First-principles data

Al2HfF6 (space group P-3m1); HSE06+D3; enthalpy of formation -2.87 eV per atom
ThLi2Te3 (space group C2/m); HSEsol; enthalpy of formation -1.28 eV per atom
LiCu2O2 (space group Pnma); r2SCAN+rVV10; enthalpy of formation -1.14 eV per atom; vs experiment: formation enthalpy = -555.8 kJ/mol (powder, 298 K, HCl solution calorimetry at room temperature)
AuSi (space group Cmcm); DFT-r2SCAN; enthalpy of formation -0.01 eV per atom
mullite-type Al4Bi2O9; DFT-r2SCAN; enthalpy of formation -2.66 eV per atom
Sc3AlSi2 (space group Immm); DFT-r2SCAN; enthalpy of formation -0.72 eV per atom
Ti4ScN6 (space group Cmcm); DFT-r2SCAN; enthalpy of formation -1.84 eV per atom
Hf2ON2 (space group P1); r2SCANh; enthalpy of formation -2.50 eV per atom
Pb3InZr5 (space group P6_3/mcm); DFT-r2SCAN; enthalpy of formation -0.41 eV per atom
Ir2Ba4O9 (space group P-3m1); DFT-r2SCAN; enthalpy of formation -2.08 eV per atom
orthorhombic perovskite scandium aluminate; r2SCAN+rVV10; enthalpy of formation -3.64 eV per atom
La3PbO6 (space group R-3); DFT-HSE06; enthalpy of formation -2.86 eV per atom
V5C2 (space group C2/m); DFT-r2SCAN; enthalpy of formation -0.43 eV per atom
WBaN3 (space group P2_1/c); DFT-r2SCAN; enthalpy of formation -0.79 eV per atom
FeCuO3 (space group C2/m); r2SCAN+U; enthalpy of formation -1.03 eV per atom
Mg2HgSe3 (space group Cc); r2SCANh; enthalpy of formation -1.09 eV per atom